PBE run on NiCu3 (Pm-3m) (remark: without LO-TO splitting) finished: top zone-centre optical mode = 252 cm⁻¹
PBE run on Li3Ag3Sn2 (Pmm2, #25) (remark: without LO-TO splitting) finished: top zone-centre optical mode = 339 cm⁻¹
PET-OMat-S (machine-learned potential) run on Zn4CBr4 (I4/mmm, #139) (remark: without LO-TO splitting) finished: top zone-centre optical mode = 504 cm⁻¹
SevenNet-l3i5 (machine-learned potential) run on Ti3V3C4Si2 (P3m1) (remark: without LO-TO splitting) finished: top zone-centre optical mode = 647 cm⁻¹
Stillinger-Weber (force field) run on Cd2HgS3 (P3m1, #156), +2% biaxial (0001) strain at constant perpendicular cell length (remark: without LO-TO splitting) finished: top zone-centre optical mode = 363 cm⁻¹
MACE-MPA-0 (machine-learned potential) run on gamma-TiAl, biaxial ε∥ = -1.2%, (100) plane (remark: without LO-TO splitting) finished: top zone-centre optical mode = 290 cm⁻¹
rigid-ion Morse (force field) run on BaSr2Zr3O9 (P4/mmm) (remark: without LO-TO splitting) finished: top zone-centre optical mode = 879 cm⁻¹
PBE+D3 run on wurtzite GaN (P63mc), +3% biaxial strain in the (11-20) plane, other dimensions held (remark: without LO-TO splitting) finished: top zone-centre optical mode = 610 cm⁻¹; vs lab value: unstrained GaN (P63mc): highest zone-centre phonon = 692 cm⁻¹ (300 K, inelastic x-ray scattering)